{"compound": "CsCl-type TlBr", "space_group": "Pm-3m", "system": "on the r2SCAN+rVV10 structure", "measured": "smallest direct gap 3.05 eV (optical)", "method": "LAK", "calculated least direct gap [eV]": 2.52}